Computed values

| crystal | space group | case | theory | result | expt. |
|---|---|---|---|---|---|
| Mn-Pd compound Mn₃Pd₅ | Cmmm | - | PBEsol | crystal density 10.25 g/cm³; energy relative to competing phases 1 meV atom⁻¹; electronic DOS g(EF) 0.49 per eV per atom | - |
| K2BaTa2O7 | I4/mmm | (001) surface | r2SCAN | E_surf 0.24 J/m^2 | - |
| Zr-Cu-Bi compound Zr₅CuBi₃ | P6₃/mcm | - | r2SCAN | volume per atom 21.9 A^3/atom | volume 22.81 Å³/atom (293 K, diffraction) |
| MgIn2Te4 | R-3m | - | HSE06 | theoretical smallest direct band-gap energy Eg,dir 0.92 eV; bandgap calculated with spin–orbit coupling (SOC) 0.65 eV | - |
| Sc₂SnO (scandium tin oxide) | Pnma | - | r2SCAN+rVV10 | maximum on-site magnetic moment 0.16 Bohr magnetons; Js 0.08 T; magnitude of the spin polarisation P at the Fermi energy 7 % | - |
| K2SrTa2O7 | I4/mmm | - | r2SCAN | theoretical energy gap 2.61 eV | band gap 3.8 eV (powder, diffuse reflectance) |
| Hf3ZrO8 | P-1 | interstitial Mg | r2SCAN, against HSE06's band edges | min(ET − EV, EC − ET) for the deepest defect level 0.92 eV | - |
| Fe-Ir compound Fe₃Ir₄ | I4/mmm | dilute Bi dopant | r2SCAN | dissolution energy of bismuth 1.52 eV; ΔH_sol(Bi) at saturation 1.59 eV; Bi impurity relaxation volume Ω_rel 9.9 Å^3 | - |